First-principles data

SnZn₂GeAsSb₃ in P1
functional: PBEsol
density of electronic states g(E) within roughly 0.4 eV on either side of the Fermi level: 0.070 states/eV per atom
Zn₂Sn₂AsSb₃–Zn₂Ge₂AsSb₃ mixing energy (C2 endmembers as reference): 4.893 meV/atom

H3SBr in R3m
functional: r2SCAN+D3(BJ)
remark: doubtful: it relaxed to a cell whose proportions differ from the given one's by over 8%
G_VRH: 8.96 GPa
VRH-averaged elastic modulus E: 23.03 GPa
c11: 42.59 GPa
c12: 15.57 GPa
c13: 13.22 GPa
c33: 15.44 GPa

monoclinic Ga₂S₃ in Cc, Sb(Ga) (site 1 of 2), 1/24 substitution
functional: GW (G₀W₀@r2SCAN)
calculated largest spacing between adjacent energy levels near the Fermi level: 2.870 eV
calculated gap between the highest occupied and lowest unoccupied levels: 2.870 eV
measured: undoped Ga2S3 (monoclinic, Cc): band gap 3.05 eV (single crystal, 300 K, thermoreflectance)

Mo₃W₂Ta₃ in Immm, (100) facet, 6.4 Å thick
functional: BLYP
remark: doubtful: it includes the strain energy of another functional's geometry
surface energy: 3.04 J/m^2

ZnPtSr in P6₃/mmc, Ga(Zn), 1/8 substitution
functional: PET-MAD-S 1.6 (machine-learned potential)
ΔE_sub: -0.43 eV

Cu₂Mg₂Ca in C2/m
functional: HSE12s
calculated band gap: 0.00 eV

TaAsTe in Immm
functional: MGGAC
density of electronic states g(E) within roughly 0.2 eV on either side of the Fermi level: 0.431 states/eV per atom

AgRb₂Cl₇ in C2/m, (100) facet, 10.0 Å thick
functional: HSE06
calculated band gap: 1.81 eV

Y₄AsTe₃ in I4/mmm
functional: r2SCAN
formation enthalpy: -1.63 eV atom⁻¹

AgAu₃CaSr in C2
functional: vdW-DF
remark: doubtful: it includes the strain energy of another functional's geometry
formation enthalpy: -0.69 eV atom⁻¹

Cu₄Ni₂Y in I4/mmm
functional: LDA
remark: doubtful: it includes the strain energy of another functional's geometry
formation enthalpy: -0.16 eV atom⁻¹

Ge5Si4C in Imm2, Ga substituting for Si (site 1 of 4), 1 in 20
functional: r2SCAN
density of electronic states g(E) within roughly 0.4 eV on either side of the Fermi level: 0.093 states/eV per atom

Mo₁₁Ti in Cmmm
functional: HSE06
calculated band gap: 0.00 eV

GaAl4PSb4 in Imm2
functional: HISS
calculated minimum direct energy gap: 1.415 eV
hole effective mass (harmonic mean over directions): 0.307 m_0

AgAuMg₂ in Fm3̄m, Ca(Mg), 1/16 substitution
functional: r2SCAN+SOC
density of electronic states g(E) within roughly 0.4 eV on either side of the Fermi level: 0.282 states/eV per atom

ZrMnSrN₃ in P2₁/m, (001) facet, 14.6 Å thick
functional: HSE06
remark: doubtful: it includes the strain energy of another functional's geometry
surface energy: 1.40 J/m^2

Co₂IrCr in Cmcm, (001) facet, 8.0 Å thick
functional: PBEsol
remark: doubtful
work function Φ: 5.27 eV

V₄SbSe₈ in F4̄3m, (001) facet, 10.2 Å thick
functional: PBEsol
surface energy: 0.28 J/m^2

InSr₂NaBr₆ in R3, V(Br) (q = 0) (site 2 of 2), periodic cell with 30 atoms
functional: r2SCAN
total spin moment ms of the cell: 1 Bohr magnetons
largest single-site spin moment (m_max): 0.178 Bohr magnetons

InGaAl2S6 in R3
functional: LDA
electron effective mass m*: 0.15 m_0

VTiAs in P4/nmm, (100) facet, 5.3 Å thick
functional: HSE06
remark: doubtful: it includes the strain energy of another functional's geometry
surface energy: 2.25 J/m^2

Cr₂Se₂ClI in Pmm2, sheet, 2 layers thick
functional: HSEsol
calculated band gap: 0.41 eV

Mo₂VTi₂ in R3̄m, (0001) facet, 9.0 Å thick
functional: MACE-MPA-0 (machine-learned potential)
surface energy: 2.30 J/m^2

Al₄Co₄NbTaTi₂ in Cm
functional: r2SCAN
formation enthalpy: -0.28 eV atom⁻¹

Ti2PdAl8 in P4/mmm, Mg substituting for Ti, 1 in 8
functional: r2SCAN-L
density of electronic states g(E) within roughly 0.4 eV on either side of the Fermi level: 0.455 states/eV per atom

berndtite (SnS₂) in P3̄m1, sheet, 3 layers thick
functional: PBEsol+D3
hole effective mass (harmonic mean over directions): 1.142 m_0

Sr₄O₂TeSe in Amm2
functional: r2SCAN+D4
remark: doubtful: it includes the strain energy of another functional's geometry
Sr₂OTe–Sr₂OSe mixing energy (Cmcm endmembers as reference): 8.404 meV/atom

G-phase Al₁₂Mn, Cd(Al), 1/24 substitution
functional: OFR2
density of electronic states g(E) within roughly 0.4 eV on either side of the Fermi level: 0.322 states/eV per atom

GaFeMnMo in F4̄3m
functional: r2SCAN
c44: 140.3 GPa
Poisson's ratio (Voigt–Reuss–Hill average): 0.283
isotropic aggregate VP: 6.761 km s⁻¹
shear sound speed (polycrystalline): 3.721 km s⁻¹
Debye characteristic temperature from elastic data: 534.9 K

SnHf₂Se₅Te in Cm, Sn(Hf) (q = 0) (next to 5 Se and 1 Te), periodic cell with 27 atoms
functional: r2SCAN+D3(BJ)
mean radial displacement of the defect's first coordination shell (positive outward): 0.042 Å
largest displacement of a host atom: 0.107 Å

HfCa₂O₄ in Pbam, (100) facet, 8.5 Å thick
functional: HISS
calculated minimum direct energy gap: 4.113 eV

Bi₂AuAs, (11-20) film, ~10 Å thick, indexed on the ordered crystal's axes, outermost Au replaced by Ag
functional: v2-sregTM
work function Φ: 4.22 eV